With rev-vdW-DF2, we obtain for ordered In0.5Al0.5S0.25Te0.75 (No. 156) a formation energy of -0.39 eV atom⁻¹. With HSE06 hybrid DFT, we obtain for BeP2 (No. 14) (-0.5% biaxial strain parallel to (010)) a maximum first-shell Be–neighbour separation r_max of 2.220 angstrom and a strain perpendicular to the (010) plane of 0.221 %. Calculations on C9H5F3MoO3 (No. 1) (under 4 GPa pressure) with rVV10 (remark: without LO-TO splitting) yield a highest-frequency Γ mode without LO–TO splitting of 3243 cm^-1. When C9H5F3MoO3 (P1) at ambient pressure is measured, the highest zone-centre phonon is 3126 cm⁻¹ (ATR infrared spectroscopy). With r2SCAN meta-GGA, we obtain for Co6LiZnGa4 (No. 139) (-0.5% biaxial strain parallel to (100)) a DOS within ~0.4 eV of EF of 0.638 states/eV per atom, a total energy per atom referenced to zero strain of 0.636 meV/atom and a mean biaxial stress (tension positive) of -1.862 GPa. With r2SCAN+D3(BJ), we obtain for AsS (No. 225) an average volume per atom of 18.5 Å3/atom. Experimentally, AsS (P21/c) has a volume of 24.91 Å³/atom (293 K, diffraction). With optPBE-vdW, we obtain for FeCoPt5 (No. 160) (+1% axial strain in the [0001] direction) a net magnetic moment μ of 0.87 μ_B/atom. Calculations on Zr2AgAuZn4 (No. 38) with r2SCAN meta-GGA yield an average volume per atom of 17.0 Å3/atom. Calculations on CuPbF6 (No. 143) with DFT-LDA yield a net magnetic moment μ of 0.00 μ_B/atom. With WC, we obtain for WB2 (R-3m) a DOS within ~0.2 eV of EF of 0.134 states/eV per atom. Calculations on C4H6N2Se4 (No. 2) (under 1 GPa pressure) with r2SCAN+D3(BJ)-ATM yield a directionally averaged hole effective mass (harmonic mean) of 1.467 m₀. Calculations on CaMgSn2O6 (No. 31) with rigid-ion Morse (force field) yield an incompressibility of 161 GPa. Calculations on NpB12 (No. 225) with LDA+SOC yield a net magnetic moment μ of 0.00 μ_B/atom. With r2SCAN meta-GGA, we obtain for FeCoPd6 (No. 123) (-0.75% biaxial strain parallel to (001)) a DOS within ~0.2 eV of EF of 0.695 states/eV per atom, a spin polarization P close to the Fermi level of -50.67 %, a maximum local spin moment of 3.585 μ_B, a mL (most magnetic element) of 0.053 μ_B, a total energy per atom referenced to zero strain of 1.054 meV/atom and a mean biaxial stress (tension positive) of -1.580 GPa. With optB86b-vdW, we obtain for VGe2 (P6222) (-1% biaxial strain in the (0001) plane) (remark: doubtful: the average over energy may be far from the value at the Fermi level itself, and can even change the other way) a DOS within ~0.2 eV of EF of 0.638 states/eV per atom. Calculations on ordered Sc3Sn0.5Ge0.5S2 (No. 12) with DFT-LDA yield a calculated Eg of 0.00 eV. Calculations on Co3AgCu3 (No. 44) with PET-OMat-S (machine-learned potential) yield a Hill shear modulus of 49.39 GPa, a Hill-averaged Young's modulus of 133.1 GPa, a Poisson's ratio (Hill) of 0.347, an aggregate compressional wave velocity VP of 4.798 km/s, a polycrystalline transverse sound velocity of 2.322 km/s and a Debye characteristic temperature from elastic data of 336.5 K.